{"compound": "Ag5O10P2", "space_group": "P-1, triclinic", "method": "r²SCAN", "mean net atomic charge of Ag from Bader analysis [e]": 1.02, "mean net atomic charge of P from Bader analysis [e]": 3.84, "mean net atomic charge of O from Bader analysis [e]": -1.28}
{"compound": "Al3CuLa2Pt4", "space_group": "P-4m2, tetragonal", "method": "r²SCAN", "unscreened free-electron (Drude) plasma energy [eV]": 4.09, "lowest of the three principal unscreened plasma energies [eV]": 2.63, "lowest plasmon energy ħω_pl [eV]": 12.84, "localized surface plasmon resonance quality factor −ε_1/ε_2 at 633 nm": 0.41, "total solar absorptance of an opaque surface [%]": 39, "light transmittance τ_v of a 10 nm layer [%]": 32}
{"compound": "As2CeCu", "space_group": "P4/nmm, tetragonal", "method": "r²SCAN", "site-projected magnetic moment of Ce [μ_B]": 0.78}
{"compound": "Cl6HgInV", "space_group": "C2, monoclinic", "method": "r²SCAN+U+rVV10", "mean net atomic charge of Hg from Bader analysis [e]": 0.06, "mean net atomic charge of In from Bader analysis [e]": 1.74, "mean net atomic charge of V from Bader analysis [e]": 1.78, "mean net atomic charge of Cl from Bader analysis [e]": -0.60}
{"compound": "Al4ScTa2", "space_group": "I4/mmm, tetragonal", "method": "r²SCAN", "worst-axis ρ_0λ [×10⁻¹⁶ Ω m²]": 18.8}
{"compound": "Zr2Zn2InGa", "space_group": "P-6m2", "method": "r²SCAN", "V/N [Å³ per atom]": 18.3}
{"compound": "Ba2S4Ti", "space_group": "Pnma, orthorhombic", "method": "r²SCAN+rVV10 shifted to the HSE06 gap", "n (E ∥ a, λ = 589 nm)": 2.54, "n_b(589 nm)": 2.55, "refractive index along the c axis at 589 nm": 2.48}
{"compound": "MnRh4Ga5", "space_group": "P4/mmm", "method": "r²SCAN", "n(Ga 4p) per atom summed over filled states": 2.1, "Ga 4p-band center vs. E_F (occupied states) [eV]": -4.63}
{"compound": "Au2IrY3", "space_group": "P4/mmm, tetragonal", "method": "r²SCAN", "bulk modulus B [GPa]": 106}
{"compound": "Ru2Zr13", "space_group": "P-1, triclinic", "method": "r²SCAN", "unscreened plasma frequency [eV]": 1.83, "v_F,rms [×10⁵ m/s]": 1.69, "ρ_0 × λ [×10⁻¹⁶ Ω m²]": 26.8, "smallest principal plasma frequency [eV]": 1.66, "highest plasma frequency ω_p in any direction [eV]": 2.05, "ρλ product along the best axis [×10⁻¹⁶ Ω m²]": 22.2}
{"compound": "CuRhY2", "space_group": "Amm2, orthorhombic", "method": "r²SCAN", "minimum rhodium–copper bond distance d_min [angstrom]": 2.67, "minimum yttrium–copper bond distance d_min [angstrom]": 2.91, "minimum yttrium–rhodium bond distance d_min [angstrom]": 2.92}
{"compound": "calcite-type chromium(III) borate", "method": "HSE06", "maximum magnitude of the atomic-sphere moment μ(Cr) [μ_B]": 2.51}
{"compound": "triclinic bismuth niobate", "method": "HSE06", "calculated E_gap [eV]": 3.85, "experiment": "optical gap 3.36 eV (at an unstated temperature, by diffuse reflectance, on a polycrystal)"}
{"compound": "Cl8In3K3Mg", "space_group": "R-3m, rhombohedral", "method": "r²SCAN+rVV10", "Bader volume averaged over K sites [Å3]": 21.0, "Bader volume averaged over Mg sites [Å3]": 5.7, "Bader volume averaged over In sites [Å3]": 31.6, "Bader volume averaged over Cl sites [Å3]": 33.9}
{"compound": "V4ZnC2As", "space_group": "P-6m2", "method": "r²SCAN", "remark": "metallic, and in good metals electrons carry most of the heat", "bulk-to-shear modulus ratio": 1.52, "longitudinal elastic wave velocity (v_l) [km s⁻¹]": 7.28, "shear-wave speed c_s [km s⁻¹]": 4.32, "Debye-averaged speed of sound [km s⁻¹]": 4.78, "Debye temperature [K]": 624, "minimum phonon thermal conductivity [W/m-K]": 1.7}
{"compound": "La9In3C2", "space_group": "P-3m1", "method": "r²SCAN", "magnetic polarization J [T]": 0.035, "spin polarisation at the Fermi level [%]": 7}